Calculated properties

| formula | space group | system | method | remark | result | experimental value |
|---|---|---|---|---|---|---|
| gallium selenide (Ga6Se7) | No. 11 | - | DFT-PBEsol | - | average distance from the Ga site to its first coordination shell 2.698 Å | - |
| wurtzite cadmium monoxide | No. 186 | +1% biaxial strain parallel to (11-20) | DFT-PBEsol | - | atomic volume 16.4 A^3/atom | unstrained CdO (Fm-3m): volume 12.95 Å³/atom (diffraction) |
| zinc silicon nitride (ZnSiN2) | No. 187 | - | optB88-vdW | - | atomic volume 11.9 A^3/atom | - |
| rock-salt germanium(II) sulfide | No. 225 | - | DFT (LDA) | - | atomic volume 18.5 A^3/atom | GeS (Pnma): volume 20.54 Å³/atom (diffraction) |
| α-plumbic oxide | - | +2% biaxial strain parallel to (100) | PET-OMAD-S+D3(BJ) (machine-learned potential) | - | lowest zone-centre optic mode frequency (negative when imaginary) 72.30 1/cm | - |
| Ag3PS3 | No. 161 | in the Ag3AsS3 lattice | MS2 | - | effective mass of electrons 0.44 mₑ | - |
| MoCrBi4 | C2 | +1% uniaxial strain along [001] | DFT-PBEsol | - | net spin moment 0.00 μB per atom | - |
| copper tin oxide (CuSnO2) | No. 107 | - | DFT-PBE | - | ρ_calc 5.535 g/cc; average nearest-neighbor distance 2.072 Å; a-axis lattice constant 3.866 Å; lattice parameter c 8.603 Å | - |
| titanium(IV) oxide (TiO2) | No. 166 | - | DFT-PBEsol | - | calculated E_gap 3.31 eV | TiO2 (phase not stated): band gap 3.0 eV (298 K) |
| strontium manganese oxide (Sr3MnO5) | No. 140 | - | DFT-r2SCAN | - | calculated Eg sampled on the k-grid (possibly larger than the full-zone gap, set to 0 when less than 0.1 eV) 1.11 eV | - |
| tantalum manganese boride (TaMnB4) | No. 160 | (0001) biaxial strain, ε∥ = +2%, ε⊥ = 0 | MACE-MPA-0 (machine-learned potential) | - | total energy per atom referenced to zero strain 13.93 meV/atom; average in-plane normal stress (+ tensile, − compressive) 12.16 GPa | - |
| LaPb2TaO6 | C2/m | +1.5% biaxial strain in the (001) plane | DFT-PBEsol | - | atomic volume 15.4 A^3/atom | - |
| Al2NP | No. 156 | under 4.5 GPa | DFT (LDA) | - | volume strain εV -3.429 % | - |
| Ga2Al2NP3 | Fmm2 | - | HSE06+D3(BJ) | doubtful: it includes the strain energy of another functional's geometry | total energy with respect to the C2-ordered phase -0.141 meV/atom | - |
| LaScTa2O8 | Cm | +2% uniaxial strain along [100] | DFT-PBEsol | doubtful | hole eff. mass (directional harmonic avg.) 5.162 mₑ | - |
| wurtzite cadmium(II) telluride | No. 186 | - | DFT-r2SCAN | - | temperature of fusion (T_fus) 1297 K | CdTe (F-43m): melting point 1365 K (handbook value) |
| ditantalum pentoxide (Ta2O5) | No. 25 | - | GLLB-SC | - | calculated E_gap 4.34 eV | Ta2O5 (phase not stated): band gap 4.2 eV (300 K) |
| Sr3B2Mn3O12 | No. 189 | - | PBE+U | - | atomic volume 11.9 A^3/atom | - |
| Ge3Si5 | No. 8 | under 2 GPa | Tersoff (force field) | - | atomic volume 20.5 A^3/atom | - |
| magnesium indium aluminum oxide (Mg3InAlO6) | No. 160 | - | SevenNet-0 (machine-learned potential) | - | formation energy -2.29 eV/atom | - |
| Ga4PAsSb2 | No. 6 | - | DFT-PBE | without LO-TO splitting | top zone-centre optical mode 323 1/cm | - |
| gallium aluminum nitride (Ga2AlN3) | No. 156 | - | HSE06@PBE | - | calculated Eg^dir 3.990 eV | Ga2AlN3 (alloy, P63mc): band gap 4.09 eV (film, photoluminescence peak) |
| Sr2Hg2CTe | No. 174 | under 1 GPa | PBE+D4 | - | atomic volume 26.2 A^3/atom | - |
| InGaPAs | No. 25 | - | DFT-PBE | - | formation energy -0.28 eV/atom | - |